HSE06 gives MgCdZnTe3 (Cm) a formation energy of -0.75 eV/atom.

r²SCAN predicts that CsRb3Sr2Ca2As4 (Fmm2) has a hole mass (harmonic mean over directions) of 0.981 m_e, a highest zone-centre vibration of the computed cell of 206.3 cm⁻¹ and an energy of mixing from Rb2SrCaAs2 and Cs2SrCaAs2 in the P-4m2 structure of 1.784 meV/atom.

r²SCAN predicts that Ba2TeSe2S (P1) has a density of 4.731 g/cm³, a lattice constant a of 5.013 Å, a lattice constant b of 5.484 Å and a lattice constant c of 8.698 Å.

r²SCAN predicts that In4NPAs2 (R3m) (+1% uniaxial strain along [1-100]) has a lowest optical phonon at the zone centre (negative if imaginary) of 35.29 cm⁻¹.

HSE06 predicts that InGaZnO4 (R3m) (+0.75% [1-100] uniaxial strain) has a theoretical smallest direct gap of 2.982 eV. When unstrained InGaZnO4 (R-3m) is measured, the band gap is 3.27 eV (powder, optical gap).

HSE06 predicts that InGa3Sb4 (P-43m) has an electron effective mass of 0.03 m_e.

r²SCAN predicts that Li2AcAlSe3S (Cm) has a formation energy of -1.69 eV/atom.

MACE-MPA-0+D3(BJ) (machine-learned potential) gives BaCaZnAs2 (Cmc21) a volume of 26.1 Å³/atom.

OFR2 predicts that PdNi5 (P-6m2) has a volume of 11.3 Å³/atom.

rSCAN predicts that Mg3Rh2Cu (P4/mmm) has a theoretical band gap of 0.00 eV.

PET-OMat-S (machine-learned potential) gives VCu4 (C2/m) (remark: not the ground state) a bulk modulus of 124 GPa.

GAM predicts that Cu2InGaSe4 (I-4) (+2% [110] uniaxial strain) (remark: doubtful: the gap is so narrow that the bands may be crossed or inverted) has a theoretical smallest direct gap of 0.071 eV.

GGA-PBEsol gives Co2Al2GaSi (Imma) a lowest optical phonon at the zone centre (negative if imaginary) of 126.2 cm⁻¹.

BEEF-vdW predicts that VBiTe (Pmn21) (remark: not the ground state) has a formation energy of -0.02 eV/atom.

GGA-PBEsol predicts that Mg3Zn2Se2Te3 (R3m) (+3% (10-10) biaxial strain, out-of-plane dimension fixed) (remark: doubtful) has a static dielectric constant of 10.4.

LDA gives L21 MnCu2Al a formation energy of -0.05 eV/atom.